First-principles data

formula & symmetry & case & method & remark & result & experiment \\
\hline
Mg$_3$Hg$_2$ZnTe$_6$ & No. 156 & - & LDA & - & formation energy from the elements -0.47 eV atom⁻¹ & - \\
SnPb$_4$Se$_4$Te & No. 160 & - & N12 & doubtful: the gap is so narrow that the bands may be inverted & hole conductivity effective mass (directional harmonic mean) 0.107 m_0 & - \\
CsRbCaBr$_4$ & No. 107 & - & PBEsol & - & formation energy from the elements -2.04 eV atom⁻¹ & - \\
β1-Cu$_3$Al & No. 225 & +2% [001] uniaxial strain, lateral dimensions fixed & PET-OMAD-S (machine-learned potential) & without LO-TO splitting & highest optical phonon frequency at Γ 279 cm⁻¹ & - \\
Mo2Ru4AgAl & R-3m & - & r2SCAN+SOC & - & density of electronic states g(E) within roughly 0.2 eV on either side of the Fermi level 0.304 states/eV per atom & - \\
ZrNbC$_2$ & No. 160 & - & PBEsol & - & density of electronic states g(E) within roughly 0.2 eV on either side of the Fermi level 0.520 states/eV per atom; average v$_F$ 2.918 10⁵ m/s; G$_{Hill}$ 108.3 GPa; Young's modulus E in the Hill approximation 285.1 GPa; C$_{11}$ 448.5 GPa; C$_{12}$ 147.4 GPa & Zr0.5Nb0.5C (alloy, Fm-3m): Young's modulus = 451 GPa (before irradiation) \\
1T-SnSe2 & P-3m1 & - & rev-vdW-DF2 & - & min. optical phonon freq. at Γ (imag. as negative) 119.5 cm⁻¹; average lattice thermal conductivity at room temperature 4.832 W m⁻¹ K⁻¹; phonon thermal conductivity κ$_{ph}$ in the plane normal to c at room temperature 6.823 W m⁻¹ K⁻¹; c-axis lattice thermal conductivity at room temperature 0.850 W m⁻¹ K⁻¹; orientation-averaged phonon thermal conductivity at room temperature for isotopically pure material 4.908 W m⁻¹ K⁻¹ & thermal conductivity = 6.9 W/(m K) (single crystal, in the basal plane, 300 K, laser flash), thermal conductivity = 0.9 W/(m K) (single crystal, along c, 300 K, laser flash) \\
Mg2Ir2Al & Immm & - & r2SCAN & - & cell volume per atom 16.8 Å³ per atom & - \\
anti-ThCr2Si2-type Er$_2$BiO$_2$ & - & - & r2SCAN & - & cell volume per atom 20.5 Å³ per atom & - \\
TaHfInC & P-3m1 & - & LDA & - & theoretical energy band gap 0.00 eV & - \\
tetragonal BaTiO$_3$ & No. 99 & (110) in-plane biaxial strain of -0.8% & PBEsol & - & strain-induced change in total energy 1.460 meV atom⁻¹; average of the two in-plane principal stresses (tension taken as positive) -2.350 GPa & - \\
SrAgSi$_3$ & No. 107 & same cell size and shape as SrAgGe$_3$ & WC & - & theoretical energy band gap 0.00 eV & - \\
LiO & No. 62 & - & PBE0 & - & theoretical energy band gap 5.09 eV & LiO (P63/mmc): optical gap = 3.0 eV (powder, 295 K, UV/Vis diffuse reflectance) \\
Ni2InSn & Cmcm & - & PBEsol & - & bulk modulus B$_0$ 129 GPa & - \\
beta-PbO & - & - & LDA & - & cell volume per atom 18.1 Å³ per atom & volume = 19.08 Å³/atom (diffraction) \\
ordered In$_{0.5}$Al$_{0.5}$S & No. 140 & - & SCAN+rVV10 & - & density of electronic states g(E) within roughly 0.2 eV on either side of the Fermi level 0.042 states/eV per atom & - \\